DFT results

MnFe$_2$Pt$_3$Ni$_6$ in Pmm2, [001]–[100] shear strain: +3% | DFT-PBE | net magnetic moment 1.21 μB per atom
cubic BaFeO3 in Pm-3m, spins alternating (001) planes | BLYP | net magnetic moment 0.00 μB per atom [observed: BaFeO3 (cubic perovskite, Pm-3m): saturation moment per atom = 0.7 μB (powder, in a saturating field, magnetisation)]
Sr$_2$CuS$_3$ in P$\bar{6}$ | DFT-PBE | net magnetic moment 0.16 μB per atom
AlVO2Se2 in P-6m2, at 4 GPa | PBE+D3(BJ) | net magnetic moment 0.07 μB per atom
La$_2$CrN$_2$O$_2$ in P$\bar{6}$m2, at a pressure of 3 GPa | DFT-PBEsol | net magnetic moment 0.25 μB per atom
ErP in Fm-3m | TPSS (remark: not the ground state) | net magnetic moment 1.45 μB per atom
EuBi$_3$ in P4/mmm, -1.5% (001) biaxial strain | DFT (r2SCAN) | net magnetic moment 0.00 μB per atom
FeNiO2 in P4/mmm | DFT (LDA) | net magnetic moment 1.36 μB per atom